r2SCAN run on hexagonal Hf40Sc7Li [#189], treated as non-magnetic finished: volume per atom = 22.4 Å³/atom
r2SCAN+rVV10 run on 1T-tantalum diselenide finished: volume per atom = 22.2 Å³/atom [measured: TaSe2 (P63/mmc): volume 21.67 Å³/atom (diffraction)]
r2SCANh run on CuZn3Ni36O40 [P-1] finished: volume per atom = 9.1 Å³/atom
r2SCAN run on trigonal Mo3W2Nb4 [#164] finished: volume per atom = 16.6 Å³/atom
r2SCAN+rVV10 run on Ag2CdGeTe3Se [P1] finished: volume per atom = 30.1 Å³/atom
r2SCAN run on MnGaGe [Immm] finished: volume per atom = 16.4 Å³/atom
r2SCAN+rVV10 run on triclinic IrPd8Se15 [#1] finished: volume per atom = 19.7 Å³/atom
r2SCAN run on monoclinic VTi5C4 [#12] finished: volume per atom = 11.7 Å³/atom
r2SCAN run on tetragonal In23WSc8 [#123] finished: volume per atom = 22.2 Å³/atom
r2SCAN run on orthorhombic phosphorus pentoxide [#43] finished: volume per atom = 12.7 Å³/atom [measured: volume 12.45 Å³/atom (diffraction)]
r2SCAN+rVV10 run on Mn5SiB2 [I4/mcm] finished: volume per atom = 10.0 Å³/atom
r2SCAN run on weberite-type La3TaO7 [Cmcm] finished: volume per atom = 15.0 Å³/atom